Calculated properties

* ScInAl2N4 (P-4m2, no. 115), under 10 GPa pressure: r2SCAN lattice parameter along the a axis 3.225 angstrom, unit-cell edge length c 9.198 angstrom, crystal density 4.683 g/cc, ⟨d_NN⟩ 1.936 angstrom, shortest In nearest-neighbour distance 2.108 angstrom, longest In–neighbour distance in the first coordination sphere 2.108 angstrom
* Ba2MgSi (Amm2, no. 38): r2SCAN ΔH_f -0.25 eV/atom
* B2Ga2Al3P7 (R3m, no. 160), in the B2Ga2Al3As7 lattice: r2SCAN ⟨d_NN⟩ 2.277 angstrom, mean distance between the P site and its first-shell neighbors 2.355 angstrom
* RbAgZnO2 (I4mm, no. 107), in the RbKZnO2 lattice: HSE06 calculated direct gap E_g,dir 1.665 eV
* Fr2WOCl5 (I4mm, no. 107), +1% biaxial strain parallel to (001): HSE06 E(ε) − E(0) 0.347 meV/atom, average in-plane normal stress (+ tensile, − compressive) 0.112 GPa
* Rb2AuBr (R-3m, no. 166), in the Rb2AuCl lattice: GAM low-frequency dielectric constant 5.1
* Ga2AlAsSe2S (Cm): MS2 m_e* 0.14 m₀
* TiSi2S6 (P-31m, no. 162): MACE-MPA-0 (machine-learned potential) (remark: without LO-TO splitting) maximum zone-center phonon frequency (no LO-TO splitting) 308 1/cm
* Ni2Fe3 (Immm, no. 71): r2SCAN (remark: doubtful: it relaxed to a cell whose proportions differ from the given one's by over 8%) magnetic moment 2.03 μB/atom; vs observed: Fe0.6Ni0.4 (alloy, Fm-3m): saturation moment per atom 1.673 μB (5 K, SQUID magnetometry)
* Fr4ZnAs2 (R-3m, no. 166): PBEsol volume per atom 45.4 Å3/atom
* Zr5In (Cmmm, no. 65): LDA (remark: doubtful: the average over energy may be far from the value at the Fermi level itself, and can even change the other way) density of states within about 0.2 eV of the Fermi energy 1.202 states/eV per atom
* TaIrNiZn (I-4m2, no. 119): LAK density of states within about 0.2 eV of the Fermi energy 0.209 states/eV per atom, mean Fermi speed 2.756 10⁵ m/s
* Pd2In3 (P-3m1): LDA density of states within about 0.2 eV of the Fermi energy 0.290 states/eV per atom
* Ti2Ru2CN (Imm2, no. 44): HSE06 calculated VBM–CBM gap 0.00 eV
* CoPt3 (I4/mmm, no. 139): r2SCAN+SOC magnetic moment 0.71 μB/atom; vs observed: Co0.25Pt0.75 (Pm-3m): saturation moment per atom 0.61 μB
* Sr2AuP (R3m, no. 160): MS2 (remark: doubtful: it includes the strain energy of another functional's geometry) relative energy vs. the Fm-3m polymorph 55.13 meV/atom
* CuGa3P2Te2 (P-4m2, no. 115): WC calculated direct gap E_g,dir 0.222 eV
* CuCrO2 (Cmcm, no. 63), under 6 GPa pressure: TASK magnetic moment 0.00 μB/atom
* Mg2SeTe (I-42d, no. 122), under 3 GPa pressure: r2SCAN (remark: without LO-TO splitting) maximum zone-center phonon frequency (no LO-TO splitting) 327 1/cm
* InGa3Al2Sb6 (Cm, no. 8): HSE06 calculated VBM–CBM gap 0.82 eV
* LaYPt2 (Amm2, no. 38): WC (remark: doubtful: it includes the strain energy of another functional's geometry) ΔH_f -1.16 eV/atom
* B19 TiPt (Pmma), +2% biaxial strain in the (001) plane, other dimensions held: HSE06 minimum optical phonon frequency ω_min at the Γ point (imaginary modes negative) 68.28 1/cm
* TiPt5P (P4/mmm, no. 123): HSE06 calculated VBM–CBM gap 0.00 eV
* BaBi2O6 (P-31m, no. 162): HSE06 ΔH_f -1.37 eV/atom
* Y4GaN5 (Immm): PET-MAD-S 1.6 (machine-learned potential) volume per atom 13.8 Å3/atom
* SiP (P-3m1, no. 164): HSE06+D3(BJ) (remark: doubtful: it includes the strain energy of another functional's geometry) relative energy vs. the R-3m polymorph 6.75 meV/atom
* HfPdAgSn (F-43m, no. 216), in the HfPdAgAl lattice: PBEsol+SOC density of states within about 0.2 eV of the Fermi energy 0.329 states/eV per atom, mean Fermi speed 6.957 10⁵ m/s
* Zr2PtS3Se3 (P3m1, no. 156): optB88-vdW m_e* 0.60 m₀
* NiIr2 (P-3m1, no. 164), in the RuIr2 lattice: PBEsol ⟨d_NN⟩ 2.664 angstrom, average Ni-site bond length (12 nearest neighbors) 2.679 angstrom
* Sr2ZrO3F2 (P4/nmm), on the lattice of Sr2TiO3F2: PBEsol minimum optical phonon frequency ω_min at the Γ point (imaginary modes negative) 49.57 1/cm, direction-averaged optical dielectric constant 3.467, n_∞ (orientational average) 1.862, signed birefringence (n_ε − n_ω) -0.072
* Nb3Pd (Pm-3n, no. 223): r2SCAN density of states within about 0.4 eV of the Fermi energy 1.095 states/eV per atom, G_VRH 77.14 GPa, polycrystalline Young's modulus (Hill) 204.7 GPa, elastic stiffness c11 361.0 GPa, elastic stiffness c12 114.9 GPa, elastic stiffness c44 55.91 GPa
* wakefieldite (YVO4), shear strain of +4.5% between the [001] and [100] directions: HISS+SOC minimum optical phonon frequency ω_min at the Γ point (imaginary modes negative) 106.8 1/cm